formula & symmetry & system & method & remark & computed band gap [eV] & lab value \\
\hline
AgCuF3 & Pnma & (100) surface, slab thickness = 8.3 Å & HSE & doubtful: the cells may differ in a second way, such as a distortion that only some of them made, so their differences needn't come from the stated change & 2.80 & - \\
Al3GeMg3PdSn & P-6 & - & r²SCAN & - & 0.00 & - \\
Pd2PrSi2 & I4/mmm & (100) surface, slab thickness = 4.1 Å & GAM & not the ground state & 0.00 & - \\
AgAuPd2Sn4 & P-3m1 & (11-20) surface, slab thickness = 10.4 Å & r²SCAN & - & 0.00 & - \\
BiBrCa4Te2 & I4/mmm & (100) surface, slab thickness = 9.4 Å & HSE & - & 1.89 & - \\
AcCuF6 & R-3m & (11-20) surface, 7.1 Å film & HSE & - & 3.64 & - \\
TaSiC2 & P1 & - & HSE & - & 0.00 & - \\
Cu2GaAlTe4 & Fmm2 & - & SCAN0 & - & 1.83 & Cu2GaAlTe4 (alloy, I-42d): band gap 1.65 eV (film, optical absorption) \\
PtS6SnTi & Cm & freestanding sheet, 2L & HSEsol & - & 1.68 & - \\
S3SnSr2 & C2/c & (001) surface, slab thickness = 15.9 Å & optB88-vdW & - & 2.03 & - \\
NaLi2AsO4 & Pmn21 & - & HSE & - & 6.16 & - \\
Ru2Ta3W & Imma & (001) surface, slab thickness = 20.1 Å & r²SCAN+D3(BJ)-ATM & - & 0.00 & - \\
F4LiMn & P21/c & (010) surface, slab thickness = 4.6 Å & HSEsol & - & 4.92 & - \\
Heusler ScCu2Ga & Fm-3m & - & HISS & - & 0.00 & - \\
In2STe2 & Imm2 & (100) surface, slab thickness = 8.7 Å & HSE12 & - & 2.56 & - \\
BCo2Fe & - & (010) slab, ~10 Å thick, outermost Co replaced by Pd & HSEsol & - & 0.00 & - \\
Al4Ir2Mn & - & (0001) slab, thickness ≈ 13 Å, indices referred to the ordered cell, Sn substituted for the outermost Al & LDA & - & 0.00 & - \\
Fe2NiPt3 & P4/mmm & (101) surface, slab thickness = 10.4 Å & HISS & - & 0.00 & - \\
Pd4VW & P4/mmm & (110) surface, slab thickness = 7.7 Å & HSE & - & 0.00 & - \\
MgSnSr & Pnma & (100) surface, slab thickness = 4.0 Å & LDA & - & 0.00 & - \\
CGaV2 & R-3m & (11-20) surface, slab thickness = 4.4 Å & r²SCAN & - & 0.00 & - \\
Mo2Ta3W & Cmmm & (100) surface, slab thickness = 9.2 Å & HSEsol+SOC & - & 0.00 & - \\
CNZr4 & F222 & - & GGA-PBEsol & - & 0.00 & - \\
FNdS & P4/nmm & (100) surface, slab thickness = 3.9 Å & r²SCAN & - & 1.72 & bulk FNdS (tetragonal, PbFCl type, P4/nmm): optical gap 2.6 eV (diffuse reflectance) \\